1. AlGa5As4Sb2 (space group P1), neutral vacant arsenic site (VAs) (site 2 of 4), supercell of 24 atoms: r²SCAN computed occupied-unoccupied gap 0.000 eV
2. MoNb (010) (space group Cmmm), 13.6 Å thin film: LDA electron work function 4.77 eV
3. MgHgSeTe (11-20) (space group R3m), 11.2 Å thin film: PBE CBM depth below vacuum 4.19 eV
4. CuCo (space group Pmmn): PBEsol a 2.481 Å, cell length b 3.489 Å, unit cell dimension c 5.008 Å, density 9.382 g/cm3, average nearest-neighbor distance 2.423 Å, minimum distance between any two atoms 2.406 Å
5. Sn2CdMgO6 (space group R3): SevenNet-0 (machine-learned potential) V/N 12.5 Å^3/atom
6. CoNiSi (space group F-43m): PBE density of electronic states g(E) within roughly 0.4 eV on either side of the Fermi level 1.290 states/eV per atom, spin polarization P close to the Fermi level -54.69 %, maximum spin magnetic moment on a single atom 1.187 μB
7. NiCoGeSi (010) (space group Pmc21), 17.4 Å thin film: MACE-MPA-0 (machine-learned potential) specific surface energy 2.06 J m-2
8. Ni2PdHfGe2 (space group P4mm), neutral nickel-on-hafnium antisite defect (NiHf), 24 atoms per supercell, pure elements as reference: MACE-MPA-0 (machine-learned potential) formation enthalpy 1.78 eV
9. MgSnO2 (space group P21/m): PBEsol a 4.991 Å, cell length b 3.518 Å, unit cell dimension c 7.473 Å
10. CuAu2 (0001) (space group P-3m1), 13.3 Å thin film: PBEsol average nearest-neighbor distance 2.656 Å, extent of the slab's atomic coordinates along the surface normal 10.83 Å, minimum distance between any two atoms 2.655 Å
11. La5Sn3Cl (space group P63/mcm): r²SCAN+rVV10 density of electronic states g(E) within roughly 0.4 eV on either side of the Fermi level 0.729 states/eV per atom
12. Hf2TiCN2 (space group P3m1), F substituting for C, 1 in 4: r²SCAN density of electronic states g(E) within roughly 0.4 eV on either side of the Fermi level 0.327 states/eV per atom
13. SnPbSi4Ge6 (space group Cm), (010) surface, 12.2 Å film: PBEsol specific surface energy 1.07 J m-2
14. MoWO6 (space group Amm2), nanosheet, N = 2 layers: r²SCAN+rVV10 (remark: doubtful: so small a gap may close between the k-points) computed Eg 0.02 eV
15. Sb2Se3 (space group Pnma), sheet, 2 layers: r²SCAN+D3(BJ) VBM depth below vacuum 5.13 eV; vs expt.: Sb2Se3 (orthorhombic, Pbnm setting, Pnma): ionisation energy 5.13 eV ((100) face, XPS valence band edge and secondary electron cut-off)
16. bismuth sulphide (Bi2S3) (space group R-3m), nanosheet, 1 layer thick: PET-OMAD-S+D3(BJ) (machine-learned potential) cleavage energy 0.56 J m-2
17. PbInNa2 (space group P63/mmc): PBE computed Eg 0.00 eV
18. HgCo2Ti (110) (space group Fm-3m), 4.3 Å thin film: r²SCAN density of electronic states g(E) within roughly 0.2 eV on either side of the Fermi level 0.933 states/eV per atom
19. ZrHfSe3Te (space group Pm), nanosheet, 1 layer thick: PBEsol (remark: doubtful: it includes the strain energy of another functional's geometry) formation energy -1.18 eV per atom
20. HfZrS4 (space group C2/m): PBE+D3(BJ) formation energy -1.68 eV per atom
21. GeSi2C2Sn (11-20) (space group P3m1), 6.9 Å thin film: LDA VBM depth below vacuum 4.60 eV
22. Zn2CuNi (space group Pmmm): PBEsol formation energy -0.18 eV per atom
23. MoWSe4 (space group P-6m2), neutral lithium at an interstitial site (Li_i), supercell of 24 atoms: rVV10 greatest distance moved by any host atom 0.089 Å
24. Au3Ti (100) (space group I4/mmm), 4.3 Å thin film: PBEsol computed Eg 0.00 eV